Experiment gives unstrained CsI (Pm-3m) a highest zone-centre phonon of 63.71 cm⁻¹ (measured phonon dispersion). With GGA-PBE, we obtain for CsCl-type cesium iodide (-3.6% biaxial strain in the (110) plane) (remark: without LO-TO splitting) a highest optical phonon frequency at Γ of 66 cm⁻¹.
Calculations on Y3AlAs4 [P3m1] (at 8 GPa) with DFT-LDA (remark: doubtful: the cell's symmetry or starting geometry may have kept it from a lower structure) yield a theoretical E_gap of 0.00 eV.
Calculations on monoclinic Li3Mn2Ni5O12 [#5] with PBE+U yield a cell length a of 4.938 Å, a cell parameter along the b axis of 8.837 Å, a c of 9.781 Å and a ∠(a, c) of the conventional cell of 100.9 degrees.
With RPBE, we obtain for InGa4AlP6 [R3] an average electron effective mass of 0.17 m_e.
Calculations on tetragonal calcium titanate [#99] (on the lattice of PbTiO3) with MACE-MPA-0+D3(BJ) (machine-learned potential) yield a softest optical mode frequency at q = 0 (negative if unstable) of 125.5 cm⁻¹.
With GGA-PBE, we obtain for trigonal ordered ZnSe0.5Te0.5 [#156] (+3% uniaxial strain along [0001]) a cell length a of 4.186 Å, a c of 7.123 Å, a density of 5.183 g cm⁻³, a mean NN distance of 2.559 Å, a smallest first-neighbour distance of selenium of 2.525 Å and a maximum first-shell bond length around selenium of 2.552 Å.
In experiments on Mo (Im-3m), the volume is 15.57 Å³/atom (diffraction). With GGA-PBE, we obtain for face-centered cubic molybdenum an atomic volume of 16.0 A^3/atom.
Calculations on NbMo3S8 [P-6m2] (+3% biaxial strain in the (0001) plane) with GFN1-xTB (tight binding) (remark: doubtful: it relaxed to a cell whose proportions differ from the given one's by over 8%) yield a density of states N(E) averaged over approximately EF ± 0.4 eV of 0.252 states/eV per atom, a strain-induced change in total energy of 16.75 meV atom⁻¹ and a half-trace of the in-plane stress tensor (compression negative) of 4.827 GPa.
Calculations on monoclinic CoNbAl6 [#12] (on the lattice of TiNbAl6) with DFT-LDA yield a mean NN distance of 2.635 Å and a mean distance d_avg of the 12 nearest atoms from the Co site of 2.754 Å.
With DFT-LDA, we obtain for orthorhombic Ru3Ir [#44] (+0.8% biaxial strain in the (100) plane) a density of states N(E) averaged over approximately EF ± 0.2 eV of 0.803 states/eV per atom and a mean Fermi speed of 5.987 10⁵ m/s.
Calculations on Ag5CuSn2 [Pmm2] with revTPSS (remark: doubtful: it includes the strain energy of another functional's geometry) yield an enthalpy of formation of -0.04 eV/atom.
Calculations on tetragonal Ba2ZrSnO6 [#123] with MACE-MPA-0 (machine-learned potential) yield a GH of 82.25 GPa, an aggregate Young's modulus Y (VRH) of 206.5 GPa, a single-crystal elastic constant C11 of 259.4 GPa, a single-crystal elastic constant C12 of 78.09 GPa, a single-crystal elastic constant C13 of 80.84 GPa and a single-crystal elastic constant C33 of 267.4 GPa.
Measurements on unstrained Al2O3 (θ, C2/m) find a band gap of 7.4 eV. With HSE06@PBE, we obtain for theta-alumina [#12] (-3% biaxial strain in the (001) plane) a theoretical E_gap of 6.79 eV.
With vdW-DF, we obtain for trigonal ordered HgS0.5Se0.5 [#156] (+1% uniaxial strain along [0001]) an atomic volume of 30.7 A^3/atom.
Measurements on Si (phase not stated) find a density of 2.33 g/cm³ (77 K). Calculations on R8 Si [R-3] with GGA-PBE yield a cell length a of 9.454 Å, a c of 5.669 Å, a density of 2.551 g cm⁻³, a mean NN distance of 2.370 Å, a smallest first-neighbour distance of silicon of 2.366 Å and a maximum first-shell bond length around silicon of 2.426 Å.
With r²SCAN, we obtain for orthorhombic Pt3GeSi [#63] (-3% biaxial strain in the (001) plane) a maximum first-shell bond length around germanium of 2.623 Å and an ε⊥ (normal to the (001) plane) of 3.921 %.
With GGA-PBEsol, we obtain for CdZnSe2 [P3m1] an atomic volume of 25.2 A^3/atom.
With revTPSS, we obtain for a 2D sheet of PtSn2S6 a theoretical E_gap of 1.61 eV.
With RPBE, we obtain for trigonal TiSiC2 [#156] (+1.5% biaxial strain in the (0001) plane, other dimensions held) (remark: doubtful) an average electron effective mass of 0.28 m_e.
With GGA-PBEsol, we obtain for orthorhombic CdSnHg2Se4 [#47] (-1.5% biaxial strain in the (001) plane) a maximum first-shell bond length around selenium of 2.901 Å and an ε⊥ (normal to the (001) plane) of 1.557 %.
Calculations on Ba2CuO2Cl [R-3m] (+1% biaxial strain in the (0001) plane) with GGA-PBEsol (remark: without LO-TO splitting) yield a highest optical phonon frequency at Γ of 645 cm⁻¹.
Measurements on TlS (I4/mcm) at ambient pressure find a band gap of 1.1 eV (single crystal). Calculations on tetragonal TlS [I4/mcm] (at 2 GPa) with DFT-LDA yield a theoretical E_gap of 0.00 eV.
Calculations on orthorhombic ordered Na0.5Li0.5C [#44] (+2% biaxial strain in the (010) plane) with PBE+D4 yield a direction-averaged hole mass mh (harmonic mean) of 1.713 m_e, a strain-induced change in total energy of 1.824 meV atom⁻¹ and a half-trace of the in-plane stress tensor (compression negative) of 0.875 GPa.
Calculations on trigonal ordered SnSSe0.5Te0.5 [#156] with PBE+D3(BJ) yield an enthalpy of formation of -0.33 eV/atom.
Calculations on monoclinic ordered WS1.25Se0.75 [#6] with HSE06@PBE yield a theoretical minimum vertical band gap of 1.826 eV.
Calculations on Ba5Ti4CrO15 [Cmmm] with PBE+U yield an enthalpy of formation of -3.32 eV/atom.
When Cs3Sb2Cl9 (P321) is measured, the volume is 33.68 Å³/atom (diffraction). With DFT-LDA, we obtain for alpha-cesium antimony chloride [#150] an atomic volume of 29.8 A^3/atom.
Calculations on WC-type niobium nitride (-0.75% biaxial strain in the (11-20) plane) with GGA-PBE yield an ε⊥ (normal to the (11-20) plane) of 0.432 %.
With mBJ, we obtain for orthorhombic ordered W0.5Mo0.5O3 [#74] a theoretical minimum vertical band gap of 1.042 eV.
Calculations on MnFeNi2 [C2/m] (-1% uniaxial strain along [100]) with GGA-PBEsol (remark: not the ground state) yield a density of states N(E) averaged over approximately EF ± 0.2 eV of 1.566 states/eV per atom, a mean Fermi speed of 2.126 10⁵ m/s, a spin polarization near EF of 9.66 % and a largest single-site spin moment (m_max) of 2.136 μB.
With GGA-PBEsol, we obtain for orthorhombic ordered Hg0.25Cd0.75S0.5Se0.5 [#25] (remark: without LO-TO splitting) a highest optical phonon frequency at Γ of 270 cm⁻¹.
Calculations on cubic TiCo2Hg [#225] with r²SCAN (remark: doubtful: the run may have ended in a false, metastable or unconverged electronic or spin state) yield a compression modulus of 191 GPa.